* LaCuPdSb2 (P4/nmm), neutral Cu-on-Sb antisite (4-fold site), 40-atom cell: DFT (PBEsol) density of states within about 0.4 eV of the Fermi level 0.417 states/eV per atom
* Sc3TaNb2C6 (C2/m, #12), (010)-oriented surface, 14.3 Å thick film: DFT (r2SCAN) work function 3.69 eV
* Pt8Pd, slab model of the (110) surface, around 12 Å thick, {100} surface in the parent cubic setting, substitutional Ru on the outermost Pt sites: hybrid DFT (HSE06) density of states within about 0.2 eV of the Fermi level 0.916 states/eV per atom
* Mn3Ga4 (R-3m, #166), (10-11)-oriented surface, 3.5 Å thick film: DFT (PBEsol) largest spin moment on one atom 3.333 μB
* orthorhombic Cu2MnGeSe4: DFT (r2SCAN) lattice constant a 7.982 Å, lattice constant b 6.834 Å, lattice constant c 6.550 Å; vs experimental value: a = 7.996 Å (on the paper's own axes)
* ordered Mo0.5W0.5O3 (P4mm, #99), neutral point defect V_{Mo}, 32-atom simulation cell: HSEsol (remark: doubtful) net spin moment of the cell 0.000 μB
* Zr3IrGa5 (P-62m, #189), (10-10)-oriented surface, 17.2 Å thick film: DFT (r2SCAN) work function 3.59 eV
* Au3Cd5 (C2/c, #15), point defect Sn_{Cd} (6-fold site), 1 of 20 replaced: DFT-LDA (remark: doubtful) density of states within about 0.4 eV of the Fermi level 0.256 states/eV per atom
* Y2RhPt5 (Pbam): BLYP density of states within about 0.4 eV of the Fermi level 0.788 states/eV per atom
* TaMo2Si6 (C222, #21), neutral point defect V_{Ta}, 36-atom simulation cell: hybrid DFT (HSE06) density of states within about 0.4 eV of the Fermi level 0.255 states/eV per atom
* MgCd2Zn2Se5 (R3m, #160): DFT-LDA mean electron mass 0.07 m_e
* Ni3Sn2Sb (Cmcm, #63), (110)-oriented surface, 17.7 Å thick film: hybrid DFT (HSE06) work function 4.63 eV